{"compound": "LaAlO3", "space_group": "P63/mmc, No. 194", "experiment": "LaAlO3 (Pm-3m): volume 11.11 Å³/atom (diffraction)", "method": "SevenNet-l3i5 (machine-learned potential)", "average volume per atom [Å3/atom]": 13.7}